{"formula": "W3MoS6Se2", "sg": "Cm", "xc": "PBE+D3(BJ)", "hole conductivity effective mass (directional harmonic mean) [m_0]": 0.704}
{"formula": "orthorhombic MoSSe", "sg": "Imm2, No. 44", "case": "isolated sheet, 2-layer slab", "xc": "PBE+D3(BJ)", "cleavage energy [J m-2]": 0.55}
{"formula": "2H-CuInO2", "sg": "P63/mmc", "case": "neutral Cu vacancy, 32-atom cell", "xc": "GGA-PBEsol", "remark": "doubtful", "net magnetic moment of the simulation cell (spin only) [μB]": 1}
{"formula": "tetragonal HfTiN2", "sg": "P4/mmm, No. 123", "xc": "LDA", "calculated density [g/cm³]": 10.31, "mean NN distance [Å]": 2.168, "average distance from Ti to its 6 nearest neighbors [Å]": 2.172, "average distance from Hf to its 6 nearest neighbors [Å]": 2.172}
{"formula": "trigonal Au3AgIn", "sg": "P3m1, No. 156", "xc": "vdW-DF-C09", "remark": "doubtful", "N(E) within ~0.4 eV of EF [states/eV per atom]": 0.375}
{"formula": "tetragonal AlBN2", "sg": "P-4m2, No. 115", "xc": "rev-vdW-DF2", "remark": "doubtful: the cell and its end members may not have kept one structure", "formation energy referenced to the F-43m phases of BN and AlN [meV/atom]": 335.6}
{"formula": "Ga2Al3P2As3", "sg": "Imm2", "xc": "PBE+D3", "computed bandgap energy [eV]": 1.45}
{"formula": "orthorhombic TiMo2ReS8", "sg": "Pmm2, No. 25", "xc": "r²SCAN+D3(BJ)", "E_form [eV/atom]": -0.99}
{"formula": "YTaO4", "sg": "P21/c", "case": "(001) surface, 7.5 Å film", "xc": "GGA-PBE", "CBM depth below vacuum [eV]": 2.13}
{"formula": "rhombohedral InSe", "sg": "R3m, No. 160", "case": "isolated sheet, 1-layer", "xc": "r²SCAN", "CBM depth below vacuum [eV]": 4.20, "lab value": "InSe (layered, R3m): electron affinity 4.45 eV (few layers)"}
{"formula": "monoclinic ScBAs2", "sg": "Cm, No. 8", "case": "V_Sc (q = 0) center (12-fold site), 36-atom simulation cell, with respect to the elemental phases", "xc": "GGA-PBE", "ΔEf [eV]": 3.37}
{"formula": "(010) orthorhombic Al3As2Sb surface", "sg": "Imm2, No. 44", "case": "t_film = 6.3 Å", "xc": "GGA-PBE", "electron work function [eV]": 4.90}
{"formula": "Cd2AsI", "sg": "P3m1", "case": "sheet, 1 layer", "xc": "PET-OMAD-S+D3(BJ) (machine-learned potential)", "E_form [eV/atom]": -0.12}
{"formula": "(11-20) 2H-GaAs surface", "case": "t_film = 6.1 Å", "xc": "HSE06@PBE", "VBM depth below vacuum [eV]": 5.69, "lab value": "GaAs (F-43m): ionisation energy 5.5 eV (photoemission threshold)"}
{"formula": "α-SnO", "case": "N_O center, site fraction 1/16", "xc": "r²SCAN", "remark": "doubtful: it includes the strain energy of another functional's geometry", "ΔE_sub [eV]": 3.37}
{"formula": "(11-20) ferroelectric LiNbO3 surface", "case": "t_film = 7.7 Å", "xc": "HSE06@PBE", "computed direct gap Eg,dir [eV]": 4.825, "lab value": "bulk LiNbO3 (R3c): smallest direct gap 4.12 eV (optical absorption)"}
{"formula": "Mg4SnSiO8", "sg": "F-43m", "case": "neutral Sn-on-Mg antisite, 28-atom cell, from the pure elements", "xc": "MACE-MPA-0+D3(BJ) (machine-learned potential)", "ΔEf [eV]": 4.73}
{"formula": "CdNiO2", "sg": "R-3m", "xc": "GGA-PBE", "N(E) within ~0.4 eV of EF [states/eV per atom]": 0.130, "near-EF spin polarization [%]": -31.58, "largest on-site spin moment [μB]": 1.539}
{"formula": "tetragonal MgO", "sg": "I4/mmm, No. 139", "case": "biaxially strained by +0.8% in the (001) plane", "xc": "GGA-PBEsol", "computed width of the largest electronic gap close to EF [eV]": 4.275, "computed gap between the highest occupied and lowest unoccupied levels [eV]": 4.275, "lab value": "unstrained MgO (Fm-3m): band gap 7.6 eV"}
{"formula": "(11-20) rhombohedral In4NP2As surface", "sg": "R3m, No. 160", "case": "t_film = 8.2 Å", "xc": "LDA", "remark": "doubtful: it includes the strain energy of another functional's geometry", "E_surf [J m-2]": 0.61}
{"formula": "(11-20) hexagonal WC surface", "case": "t_film = 4.4 Å", "xc": "GGA-PBE", "mean NN distance [Å]": 2.093, "distance between the top and bottom atomic planes of the slab [Å]": 2.712, "smallest interatomic separation [Å]": 2.053}
{"formula": "(0001) α-quartz SiO2 surface", "sg": "P3_221, No. 154", "case": "t_film = 5.4 Å", "xc": "GGA-PBEsol", "mean NN distance [Å]": 1.586, "distance between the top and bottom atomic planes of the slab [Å]": 4.516, "smallest interatomic separation [Å]": 1.530}
{"formula": "Ca3Ag3P2As", "sg": "P-62m", "xc": "WC", "computed bandgap energy [eV]": 0.00}
{"formula": "MgAu2TiGe2", "sg": "R3m", "xc": "RPBE", "remark": "doubtful: it includes the strain energy of another functional's geometry", "E_form [eV/atom]": -0.29}
{"formula": "cubic CdO", "sg": "Fm-3m, No. 225", "case": "F_O center, site fraction 1/16", "xc": "GGA-PBEsol", "ΔE_sub [eV]": -1.20}
{"formula": "ScSbSe2Te", "sg": "R3m", "case": "sheet, 2 layers", "xc": "PBE+D3(BJ)", "computed bandgap energy [eV]": 0.46}
{"formula": "rock salt NaCl", "case": "Br_Cl center, site fraction 1/16", "xc": "WC", "remark": "doubtful: it includes the strain energy of another functional's geometry", "ΔE_sub [eV]": 0.41}
{"formula": "In2Ga2PAs2Sb", "sg": "Pmm2", "xc": "LDA", "average volume per atom [A^3/atom]": 25.4}
{"formula": "rhombohedral MnO", "sg": "R-3m, No. 166", "case": "V_Mn (q = 0) center, 28-atom simulation cell", "xc": "GGA-PBE", "mean outward relaxation of the nearest neighbours around the defect [Å]": 0.262, "largest atomic shift in the host crystal [Å]": 0.281}
{"formula": "vacancy-ordered double perovskite Cs2SnI6", "xc": "PET-OMat-S (machine-learned potential)", "E_form [eV/atom]": -1.06}
{"formula": "hexagonal WMo3Se8", "sg": "P-6m2, No. 187", "case": "W_Mo (q = 0) center (site 1 of 2), 36-atom simulation cell, with respect to the elemental phases", "xc": "PBE+D3(BJ)", "ΔEf [eV]": 0.36}
{"formula": "cubic Mg3ZnSe4", "sg": "P-43m, No. 215", "xc": "GGA-PBE", "aggregate compressional wave velocity VP [km/s]": 4.467, "shear sound speed (polycrystalline) [km/s]": 2.243, "θD from the mean sound velocity [K]": 252.6}